DFT results

Ti₄Ir₂Si₃Ge [Amm2]
functional: GGA-PBEsol
V/N: 14.6 Å3/atom

Zr₂Mo₃WO₁₆ [P1], biaxially strained by +1% in the (001) plane, cell otherwise fixed
functional: LDA
computed smallest valence-to-conduction band gap at the same k-point: 2.882 eV

In4Al2P3Sb2As [R3], -2.25% biaxial strain in the (10-10) plane, other dimensions held
functional: PBEsol0
computed bandgap: 1.19 eV

EuZnIn [Imm2], (001) plane strained biaxially by -0.8%
functional: HSE06
magnetic moment per atom: 2.39 μB/atom
experiment: unstrained EuZnIn (alloy, Imma): saturation moment per atom 2.333 μB (in a saturating field, 5 K, magnetisation)

AgCNTe [Pnnm]
functional: r²SCAN
computed bandgap: 2.00 eV

CaGe₂S₃ [I4/mmm]
functional: r²SCAN
computed smallest valence-to-conduction band gap at the same k-point: 0.694 eV

MnRuSe₂ [P4̄m2]
functional: rev-vdW-DF2+SOC
average DOS within approximately ±0.2 eV of the Fermi level: 0.580 states/eV per atom
maximum atom-resolved spin moment: 2.514 μB
largest absolute orbital contribution to an atom's magnetic moment: 0.039 μB

NbHf₂Se₂Te₄ [P3m1]
functional: optPBE-vdW
average DOS within approximately ±0.2 eV of the Fermi level: 0.632 states/eV per atom

TaIrCu₄ [F4̄3m]
functional: HSE06
V/N: 12.7 Å3/atom

RbAuH₂S₂ [Pm]
functional: r²SCAN
computed bandgap: 1.48 eV

CoTiRhSe₄ [Cm]
functional: r²SCAN
E_f: -0.79 eV per atom

Sr₃Zn [P4/mmm], biaxially strained by +3% in the (001) plane, cell otherwise fixed
functional: LDA
average DOS within approximately ±0.2 eV of the Fermi level: 0.731 states/eV per atom
⟨vF⟩: 4.126 10⁵ m/s
elastic strain energy: 12.29 meV/atom
mean in-plane normal stress in the tension-positive convention: 1.822 GPa

Ba₃Li₃CdAu₄ [Cm], at the lattice parameters of Ba₃Mg₃CdAu₄
functional: r²SCAN
average DOS within approximately ±0.4 eV of the Fermi level: 0.506 states/eV per atom

Ga₆As₃P₂Sb [Cm], under uniaxial strain of +1% in the [001] direction
functional: r²SCAN
computed smallest valence-to-conduction band gap at the same k-point: 0.653 eV

Y₃PSb₂ [P3̄m1], (0001) plane strained biaxially by +1.5%
functional: LDA
average DOS within approximately ±0.2 eV of the Fermi level: 0.165 states/eV per atom

TiMnFePt [Pmmm], under uniaxial strain of -1.2% in the [001] direction
functional: GGA-PBEsol
average DOS within approximately ±0.2 eV of the Fermi level: 0.887 states/eV per atom
⟨vF⟩: 2.599 10⁵ m/s
spin polarization ratio near the Fermi energy: -22.94 %
maximum atom-resolved spin moment: 2.884 μB
elastic strain energy: 0.875 meV/atom
uniaxial stress σ (positive in tension): -1.139 GPa